Calculated properties

Calculations on ordered HfSSe0.5Te0.5 in Cm with r²SCAN yield a density of states within about 0.4 eV of the Fermi energy of 0.153 states/eV per atom. With PBE, we obtain for Ni2PtFe in P2/m a density of states within about 0.4 eV of the Fermi energy of 1.095 states/eV per atom, a spin polarization ratio near the Fermi energy of -59.36 % and a largest atomic spin magnetic moment of 2.877 μ_B. Calculations on RhNiPt3CoFe2 in Pmm2 ((1+1) SL) with rSCAN yield a density of states within about 0.4 eV of the Fermi energy of 0.581 states/eV per atom, a spin polarization ratio near the Fermi energy of -23.95 % and a largest atomic spin magnetic moment of 3.357 μ_B. Calculations on L12 PtFe3 in Pm-3m with rSCAN yield a density of states within about 0.4 eV of the Fermi energy of 0.864 states/eV per atom, a spin polarization ratio near the Fermi energy of -70.27 % and a largest atomic spin magnetic moment of 2.946 μ_B. In experiments on it, the ordered moment is 2.7 μB (for Fe). Calculations on WTiTa2C2N2 in P3m1 ((1+1) SL) with r²SCAN yield a density of states within about 0.4 eV of the Fermi energy of 0.368 states/eV per atom. With PBEsol, we obtain for ordered FeSe0.5Te0.5 in P-6m2 a density of states within about 0.4 eV of the Fermi energy of 1.079 states/eV per atom, a spin polarization ratio near the Fermi energy of -43.69 % and a largest atomic spin magnetic moment of 2.201 μ_B. With AM05, we obtain for PtCu in P4/mmm ((1+1) SL) (remark: doubtful) a density of states within about 0.4 eV of the Fermi energy of 0.875 states/eV per atom. With RPBE, we obtain for TaZrGe2Si2 in C2 ((1+1) SL) a density of states within about 0.4 eV of the Fermi energy of 0.284 states/eV per atom. Calculations on Ru2TaTi in P4/mmm with PBEsol (remark: doubtful) yield a density of states within about 0.4 eV of the Fermi energy of 0.731 states/eV per atom. With SCAN, we obtain for Sn8AuPd in C222 a density of states within about 0.4 eV of the Fermi energy of 0.388 states/eV per atom. Calculations on PdCuNi2Co2 in P3m1 ((1+1) SL) with RPBE yield a density of states within about 0.4 eV of the Fermi energy of 1.144 states/eV per atom, a spin polarization ratio near the Fermi energy of -66.89 % and a largest atomic spin magnetic moment of 1.871 μ_B. With WC, we obtain for Ni2FeMn in I4/mmm a density of states within about 0.4 eV of the Fermi energy of 1.171 states/eV per atom, a spin polarization ratio near the Fermi energy of -22.69 % and a largest atomic spin magnetic moment of 3.097 μ_B. Calculations on FeCrCN in P3m1 ((4+4) SL) with BLYP yield a density of states within about 0.4 eV of the Fermi energy of 0.759 states/eV per atom, a spin polarization ratio near the Fermi energy of 3.59 % and a largest atomic spin magnetic moment of 2.158 μ_B. With LDA, we obtain for In2NAs in P3m1 a density of states within about 0.4 eV of the Fermi energy of 0.176 states/eV per atom. With PBE, we obtain for WCs2Br3Cl3 in R-3m ((2+2) SL) (remark: doubtful) a density of states within about 0.4 eV of the Fermi energy of 0.817 states/eV per atom. With SCAN, we obtain for ordered PdSi0.25Ge0.75 in Pm a density of states within about 0.4 eV of the Fermi energy of 0.262 states/eV per atom. Calculations on alpha-Zr in P63/mmc with PBEsol yield a density of states within about 0.4 eV of the Fermi energy of 1.093 states/eV per atom, a Drude ħω_p (rms average over x, y and z) of 4.144 eV, a ħω_p,ab of 3.969 eV, an ω_p ∥ c of 4.474 eV, a ρ × λ (directional average) of 12.45 10⁻¹⁶ Ω m² and a resistivity–mean free path product in the basal plane of 14.77 10⁻¹⁶ Ω m². With r²SCAN, we obtain for ordered Mo0.5W0.5N in P3m1 ((2+2) SL) a density of states within about 0.4 eV of the Fermi energy of 0.343 states/eV per atom. With PBE, we obtain for Cu2Pt2RuCoTi2 in Pmmm ((1+1) SL) (remark: doubtful) a density of states within about 0.4 eV of the Fermi energy of 0.489 states/eV per atom. Calculations on AlCdC2Ni6 in P4/mmm (1 + 1 superlattice) with LAK yield a density of states within about 0.4 eV of the Fermi energy of 0.510 states/eV per atom. With r²SCAN, we obtain for PdPtTe2SeS in Pm ((2+2) SL) a density of states within about 0.4 eV of the Fermi energy of 0.331 states/eV per atom. Calculations on RhPdCu6N2 in P4/mmm ((1+1) SL) with PBE (remark: doubtful) yield a density of states within about 0.4 eV of the Fermi energy of 0.417 states/eV per atom. Calculations on ordered CoCuAl0.5In0.5 in P3m1 ((2+2) SL) with PBE yield a density of states within about 0.4 eV of the Fermi energy of 0.895 states/eV per atom, a spin polarization ratio near the Fermi energy of -53.14 % and a largest atomic spin magnetic moment of 1.473 μ_B. With r²SCAN, we obtain for W2HfTiO8 in Pmmm (1 + 1 superlattice) a density of states within about 0.4 eV of the Fermi energy of 0.589 states/eV per atom.